{"compound": "Tl2HfCl6", "space_group": "Fm-3m, no. 225", "method": "HSE06", "calculated minimum direct band gap [eV]": 5.25}
{"compound": "BiBr3", "space_group": "P2_1/c, no. 14", "method": "HSE06+D3", "calculated minimum direct band gap [eV]": 3.46, "calculated density [g/cm^3]": 6.20, "decomposition energy ΔEd (compound minus competing phases) [meV/atom]": 7, "observed": "density 5720 kg/m³ (298 K)"}
{"compound": "BaCdTi2O6", "space_group": "R-3", "method": "HSE06", "calculated minimum direct band gap [eV]": 4.75}
{"compound": "RhTeBr", "space_group": "C2/m, no. 12", "method": "HSE06", "calculated minimum direct band gap [eV]": 1.49}
{"compound": "Rb2HgTe2", "space_group": "Cmc2_1, no. 36", "method": "r2SCAN+rVV10", "calculated minimum direct band gap [eV]": 0.64}
{"compound": "RbBeF3", "space_group": "Cmc2_1, no. 36", "method": "HSE06", "calculated minimum direct band gap [eV]": 8.99}
{"compound": "PbCN2", "space_group": "Pnma, no. 62", "method": "HSE06", "calculated minimum direct band gap [eV]": 2.87}
{"compound": "LiPSe2", "space_group": "Cc, no. 9", "method": "HSE06", "calculated minimum direct band gap [eV]": 1.67}
{"compound": "cubic CsPbF3", "method": "HSE06", "calculated minimum direct band gap [eV]": 3.87}
{"compound": "RbGeCl3", "space_group": "P21/m", "method": "HSE06", "calculated minimum direct band gap [eV]": 4.62, "observed": "optical gap 3.9 eV (powder, UV-visible absorption edge)"}
{"compound": "Th3N4", "space_group": "R-3m, no. 166", "method": "HSE06", "calculated minimum direct band gap [eV]": 2.86}
{"compound": "BaSn4Te5", "space_group": "I4/mmm, no. 139", "method": "HSE06", "calculated minimum direct band gap [eV]": 0.73}
{"compound": "CaTeO3", "space_group": "Pnma, no. 62", "method": "r2SCAN", "calculated minimum direct band gap [eV]": 3.95}
{"compound": "ErNbO4", "space_group": "I4_1/amd, no. 141", "method": "HSE06", "remark": "4f levels left out", "calculated minimum direct band gap [eV]": 5.75}
{"compound": "AgCu2PSe3S", "space_group": "Pmn21", "method": "HSE06", "calculated minimum direct band gap [eV]": 1.72}
{"compound": "Sn6SiO8", "space_group": "F-43m, no. 216", "method": "HSE06", "calculated minimum direct band gap [eV]": 2.62, "calculated density [g/cm^3]": 5.16, "decomposition energy ΔEd (compound minus competing phases) [meV/atom]": 53}